Simulation summary

formula  symmetry  system  functional  volume [Å³/atom]  observed
tetragonal Ti3NbMoGe3  P4mm  -  HSE06  16.1  -
Cd5S3SeTe  Imm2  -  PET-MAD-S 1.6 (machine-learned potential)  27.8  -
tetragonal LaRh2Si2C  I4/mmm  -  MACE-MPA-0 (machine-learned potential)  16.4  -
beta-MoGe2  -  -  HSEsol  14.5  MoGe2 (Pnma): volume = 15.65 Å³/atom (diffraction)
rhombohedral KTlBa2Br6  R3  -  GGA-PBEsol  41.1  -
InBiO4  P2/c  +3% biaxial strain in the (001) plane  r²SCAN  13.5  -
cubic Ti6SiAs  Pm-3  -  HSEsol  15.0  -
hexagonal TiIrAs  P-62m  -  GGA-PBEsol  15.0  -
CuPt-ordered Ga0.5Al0.5As  -  +0.75% biaxial strain parallel to (0001)  SevenNet-0 (machine-learned potential)  23.9  -
monoclinic La3GeSe2  C2/m  -  r2SCAN+SOC  29.5  -
tetragonal TiAu2  I4/mmm  -  r²SCAN  16.9  volume = 16.74 Å³/atom (diffraction)
monoclinic ordered MgS0.25Te0.75  Cm  +1% biaxial strain parallel to (001)  PET-OMAD-S (machine-learned potential)  30.5  -
tetragonal Fe3Rh4Ge  P4/mmm  under 8 GPa  r²SCAN  13.0  -
orthorhombic Hf2PdSi2  Immm  -  BEEF-vdW  16.7  -
monoclinic Si5C3SnGe  Cm  -  GGA-PBEsol  14.0  -
NaAgNb6O16  C2  -  MACE-MPA-0+D3(BJ) (machine-learned potential)  12.6  -